Calculated properties

In the lab, TlCdSb (Pnma) shows a volume of 28.34 Å³/atom (diffraction). Calculations on thallium cadmium antimonide (TlCdSb) in #62 with SevenNet-0 (machine-learned potential) yield a volume of 30 Å³ per atom.
Calculations on intermetallic MnFe₃Ni in #107 with r²SCAN yield a formation energy of 0.0 eV per atom.
Calculations on a Pb-on-Sb substitution in strontium antimonide (Sr₂Sb) in #139 (1 of 10 replaced) with HSE06+SOC yield a calculated widest gap near the Fermi level of 0.284 eV, a net spin moment of the cell of 0.999 μB and a largest spin moment on one atom of 0.044 μB.
Calculations on an atomically thin sheet of niobium molybdenum selenide (Nb₂MoSe₆) in #12 (1-layer) with rVV10 yield a formation energy of -0.6 eV per atom.
As measured, Ag2HgI4 (I-4) has a band gap of 2.45 eV (nanostructure, diffuse reflectance). With HSE12s, we obtain for silver tetraiodomercurate in #121 a calculated smallest direct gap of 2.436 eV.
Calculations on the (100) face of iridium bismuth antimonide (IrBiSb) in #14 (thickness t = 6.1 Å) with GGA-PBEsol yield a work function of 4.2 eV.
Calculations on Nb substituting for Ti in Hf3TiAs4 in P3m1 (1 in 4) with GGA-PBEsol yield a density of states within about 0.4 eV of the Fermi level of 0.359 states/eV per atom.
With WC, we obtain for a Te-on-S substitution (next to 2 Sn and 1 Ti) in a sheet of TiSn₃S₂Se₆ (25% Te substitution) (remark: doubtful) an ionization energy of 5.8 eV.